Calculated properties

RuCoGeSi (P21), (100) surface, 13.9 Å film by r²SCAN => magnetic moment 0.17 Bohr magnetons per atom
ZnSnAs2 (zinc tin diarsenide) (P3m1), (11-20) facet, 4.2 Å thick by LDA => computed VBM–CBM gap 1.37 eV [experiment: bulk ZnSnAs2 (sphalerite): band gap = 0.7 eV (298 K, high-temperature form, approximate)]
Li2AgSn(110) surface (F-43m), 7.0 Å thick by PBE => mean distance to the closest neighbouring atom 2.734 angstrom, film thickness t from the outermost nuclear positions 5.059 angstrom, smallest interatomic separation 2.666 angstrom
Au2CuSn (P4mm) by LDA => volume 17.0 Å³/atom
AlGa3N4 (Cm) by MS2 (remark: doubtful: it includes the strain energy of another functional's geometry) => formation enthalpy -0.69 eV per atom
TlGaPAs (R3m), (11-20) surface, 6.2 Å film by HSE06 => computed Eg^dir 1.072 eV
rock-salt TiN (Fm-3m) by PBEsol => volume 9.3 Å³/atom [experiment: volume = 9.49 Å³/atom (diffraction)]
YLuO3 (P63/mmc), (11-20) surface, 5.5 Å film by AM05 => electron affinity χ 1.28 eV
Sc2AlGaO6 (R3) by PBE => mixing enthalpy with respect to R3c ScAlO3 and R3c ScGaO3 4.136 meV per atom
spinel CdCr2Se4 (Fd-3m) by PBEsol => computed VBM–CBM gap 0.16 eV [experiment: band gap = 1.16 eV (20 K)]
LuInAsCl, 2D form by HSE06+D4 (remark: doubtful) => ionisation energy 5.17 eV
PtPdSi2 (Pmc2_1) by PBEsol => formation enthalpy -0.68 eV per atom
ZrTiSe4 (P2/m), 2D form, 3 layers thick by PBE+D3(BJ) (remark: doubtful) => DOS near EF (about ±0.2 eV) 0.179 states/eV per atom
CdZnSe2(010) surface (Cm), 6.2 Å thick by PBEsol => computed Eg^dir 1.910 eV [experiment: bulk CdZnSe2 (alloy, F-43m): band gap = 2.1 eV (experimental value quoted from Adachi's 2009 compilation)]
Mo3Al (Immm), (010) surface, 6.6 Å film by r2SCAN+rVV10 => DOS near EF (about ±0.2 eV) 0.817 states/eV per atom
Mg3CdO4 (P-43m) by MACE-MPA-0+D3(BJ) (machine-learned potential) => transverse acoustic velocity vT in polycrystalline form 3.034 km/s, Debye temperature from elastic wave velocities 432.4 K
Co8Si2VGe (Pm) by PET-OMat-S (machine-learned potential) => volume 11.0 Å³/atom
Fe6SnGe2Si3 (P3m1) by r²SCAN => DOS near EF (about ±0.4 eV) 0.605 states/eV per atom, spin polarization around the Fermi energy -16.04 %, largest single-site spin moment (m_max) 2.044 μ_B
TaCoSb (F-43m), neutral Sb vacancy, 24-atom cell, from the pure elements by PET-MAD-S 1.6 (machine-learned potential) => E_f 0.72 eV
In2GaSe2S (Cm) by PBE+D3(BJ) => volume 26.6 Å³/atom
HfZr2N3 (C2/m) by r²SCAN (remark: doubtful: it includes the strain energy of another functional's geometry) => formation enthalpy -1.93 eV per atom
hexagonal trilithium phosphide (P6_3/mmc), Ge dopant on a P site, +2% equibiaxial strain parallel to (0001), Ge doping level 12.5% by HSE06+D3(BJ) => computed maximum bandgap in the neighbourhood of the Fermi energy 0.755 eV, computed energy of the lowest unoccupied state relative to the highest occupied state 0.000 eV
K2GeAs2 (Ibam), neutral K vacancy, calculated in a cell of 30 atoms by r²SCAN => mean radial displacement of the defect's first coordination shell (positive outward) 0.018 angstrom, maximum host-atom displacement Δr_max 0.332 angstrom
SnO (Pmn21), sheet, 2 layers by PBE+D3(BJ) (remark: doubtful) => orientationally averaged effective hole mass (harmonic average) 3.073 m_0
Cs3RbF4 (Pm-3m) by PBEsol => crystallographic density Dx 4.567 g cm⁻³, mean distance to the closest neighbouring atom 2.942 angstrom, length of lattice vector a 5.884 angstrom, Rb–neighbour distance averaged over the 6 closest atoms 2.942 angstrom, Cs–neighbour distance averaged over the 6 closest atoms 2.942 angstrom
W2TiMoO8 (Cm), N dopant on an O site (site 6 of 8), 6.25% N doping by r²SCAN => length of lattice vector a 9.831 angstrom, b-axis lattice constant 3.946 angstrom, unit cell dimension c 7.819 angstrom, average bond length at the dopant site (3 nearest neighbors) 1.943 angstrom, per-atom volume change ΔV/V0 2.276 %
WMoSe4 (Cm), 2D form, number of layers: 1 by LDA => ionisation energy 5.50 eV
TiCrH (Amm2) by PBEsol => DOS near EF (about ±0.2 eV) 0.806 states/eV per atom, Fermi velocity averaged over the Fermi surface 3.263 10⁵ m/s
AuSn, slab model of the (10-10) surface, ca. 8 Å thick, outermost tin exchanged for palladium by PBEsol => DOS near EF (about ±0.2 eV) 0.419 states/eV per atom
alpha-mercury(I) molybdate, 2D form, number of layers: 1 by r2SCAN+rVV10 => orientationally averaged effective hole mass (harmonic average) 0.806 m_0
InGa4PSb4(010) surface (Cm), 4.3 Å thick by PBEsol => mean distance to the closest neighbouring atom 2.509 angstrom, film thickness t from the outermost nuclear positions 3.031 angstrom, smallest interatomic separation 2.290 angstrom
alpha-tungsten silicide(101) surface, 12.0 Å thick by PBEsol => E_vac − EF 5.09 eV [experiment: WSi2 (I4/mmm): work function = 4.62 eV]